| Compound | Space group | System | Theory | Remark | Result | experiment |
|---|---|---|---|---|---|---|
| calcium copper titanium oxide CaCu₃Ti₄O₁₂ | Im-3 | (111) plane strained biaxially by -0.75% | DFT-PBEsol | - | magnetization M 0.15 μB/atom | - |
| bismuth tantalum selenide BiTaSe₄ | Cm | - | SCAN | - | average volume per atom 27.4 Å³/atom | - |
| NbMoAs4 | Cm | +1.2% uniaxial strain along [010] | DFT-r2SCAN | - | longest center-to-vertex distance in the Nb coordination polyhedron 3.417 Å; mean strain normal to the load axis -0.316 % | - |
| strontium titanium tin oxide Sr₂TiSnO₆ | P4/mmm | - | MACE-MPA-0 (machine-learned potential) | - | average volume per atom 13.0 Å³/atom | - |
| Pb2ZrSnO6 | Amm2 | -2% biaxial strain in the (100) plane | DFT-PBEsol | - | E_strain 10.70 meV per atom; avg. in-plane stress (+ = tension) -6.050 GPa | - |
| B4 ZnO | - | [1-100] axis strained uniaxially by +1% | DFT (LDA) | - | CBM effective mass 0.15 m0 | unstrained ZnO (P63mc): electron mass = 0.3 m_e |
| copper cobalt nickel fluoride CuCoNiF₆ | P4₂nm | - | PBE+U | - | magnetization M 0.00 μB/atom | - |
| gallium aluminum nitride GaAlN₂ | P3m1 | (0001) plane strained biaxially by +2.4% | PET-MAD-S 1.6+D3(BJ) (machine-learned potential) | - | E_strain 16.40 meV per atom; avg. in-plane stress (+ = tension) 9.772 GPa | - |
| rhombohedral Bi₂Se₃ | - | (0001) plane strained biaxially by +3% | GFN1-xTB (tight binding) | without LO-TO splitting | ω_max(Γ) 198 cm⁻¹ | unstrained Bi2Se3 (R-3m): highest zone-centre phonon = 173 cm⁻¹ (Raman) |
| scandium bismuth gallium oxide ScBi₂GaO₆ | R3 | - | SevenNet-l3i5 (machine-learned potential) | - | elastic stiffness constant C44 44.27 GPa; ν_H 0.296; longitudinal acoustic velocity (polycrystalline average) 4.579 km/s; transverse sound velocity v_t of the polycrystalline aggregate 2.462 km/s; elastic-constant Debye temperature T_D 346.4 K | - |
| cesium manganese nickel fluoride Cs₄MnNi₃F₁₂ | R-3m | - | PET-OMat-S (machine-learned potential) | - | K_0 48 GPa | - |
| lead manganese iodide PbMnI₄ | R-3m | (0001) plane strained biaxially by +0.5% | PBE+D3(BJ) | - | lattice strain Δd/d_0 of the (0001) planes -0.359 % | - |
| iridium cobalt nickel silicide IrCoNi₂Si₈ | R3m | pressurized to 6 GPa | DFT-PBE | - | density of states within about 0.4 eV of the Fermi energy 0.220 states/eV per atom | - |
| AgCuCl2 | P3m1 | +1.2% biaxial strain in the (0001) plane | PET-OMat-S (machine-learned potential) | - | average volume per atom 23.2 Å³/atom | - |
| Li2W2O7 | P-1 | +2% biaxial strain in the (001) plane, other dimensions held | DFT-PBEsol | doubtful | hole eff. mass (directional harmonic avg.) 5.903 m0 | - |
| lithium magnesium cadmium oxide Li₄MgCdO₄ | C2/m | - | DFT-PBEsol | - | average of the 4 shortest interatomic distances from the Cd site 2.200 Å | - |
| MnFeRh₂ intermetallic | P4/mmm | - | DFT-r2SCAN | - | magnetization M 0.00 μB/atom | - |
| SnSi4C5 | R3m | +4.5% biaxial strain in the (0001) plane | DFT-PBE | - | average volume per atom 12.6 Å³/atom | - |
| TiLi₃ intermetallic | Pm-3m | - | DFT-r2SCAN | - | density of states within about 0.2 eV of the Fermi energy 1.036 states/eV per atom; Fermi-surface average of v_F 1.960 10⁵ m/s | - |
| copper oxide CuO | P4₂/mmc | (001) plane strained biaxially by -1.5% | PBEsol+D3(BJ) | - | density of states within about 0.2 eV of the Fermi energy 0.559 states/eV per atom; Fermi-surface average of v_F 2.994 10⁵ m/s | - |
| PrTiO3 | R-3c | -1% biaxial strain in the (0001) plane | DFT-PBE | - | magnetization M 0.50 μB/atom | unstrained PrTiO3 (phase not stated): saturation moment per atom = 0.1 μB (4.2 K, net moment of non-collinear magnetic structure, magnetization) |
| CuSr₂CBr | P4mm | at the lattice parameters of NaSr₂CBr | DFT-PBE | - | average nearest-neighbor distance 2.458 Å; average of the 2 shortest interatomic distances from the Cu site 2.559 Å | - |
| normal spinel Mg₂TiO₄ | Fd-3m | - | PBEsol+D3(BJ) | - | lowest Γ-point phonon frequency excluding acoustic modes (imaginary reported as negative) 198.1 cm⁻¹; mean clamped-ion dielectric constant 3.821; directionally averaged long-wavelength refractive index 1.955; n_e − n_o 0.000 | refractive index = 1.959 (cubic, at 589 nm) |
| hafnium vanadium silicide HfVSi₂ | R-3m | - | DFT-PBE | - | density of states within about 0.2 eV of the Fermi energy 0.837 states/eV per atom; Fermi-surface average of v_F 2.703 10⁵ m/s | - |
| RhPd intermetallic | P4/mmm | [110] axis strained by -3.6%, remaining dimensions unchanged | DFT-PBE | - | density of states within about 0.2 eV of the Fermi energy 1.845 states/eV per atom; Fermi-surface average of v_F 3.451 10⁵ m/s; E_strain 19.56 meV per atom; uniaxial stress (+ tensile, − compressive) -12.12 GPa | - |
| wurtzite CdSe | P63mc | +1.5% shear strain between [11-20] and [1-100] | DFT-PBEsol | - | calculated minimum vertical band gap 0.653 eV | unstrained CdSe (P63mc): band gap = 1.8 eV (0 K) |
| Ag₅CuSn₂ intermetallic | Pmm2 | - | PET-OMAD-S (machine-learned potential) | - | lowest Γ-point phonon frequency excluding acoustic modes (imaginary reported as negative) 22.37 cm⁻¹ | - |
| FeCo₇ intermetallic | P4/mmm | - | DFT (LDA) | - | magnetization M 1.69 μB/atom | - |
| rubidium iridium cobalt oxide Rb₆Ir₃CoO₁₂ | R-3 | - | PBE+U | - | formation enthalpy -1.51 eV per atom | - |
| Fe₂IrNi intermetallic | P4/mmm | - | PET-OMat-S (machine-learned potential) | - | lowest Γ-point phonon frequency excluding acoustic modes (imaginary reported as negative) 76.80 cm⁻¹ | - |
| Sc₂Pd₃Al₃ intermetallic | P-4m2 | - | DFT (LDA) | - | density of states within about 0.2 eV of the Fermi energy 0.742 states/eV per atom | - |
| B₃PSb₂ | P3m1 | under biaxial strain of +2% in the (0001) plane, other dimensions fixed | DFT-r2SCAN | - | calculated minimum vertical band gap 0.844 eV | - |